Calculated properties

Within GGA-PBEsol, hexagonal MnB₂ (P6/mmm) is found to have a D(E) averaged from about 0.4 eV below to about 0.4 eV above E_F of 0.262 states/eV per atom and a largest local magnetic moment (spin contribution) of 2.113 Bohr magnetons. Experiment gives it an ordered moment of 2.6 μB (for Mn, by neutron diffraction).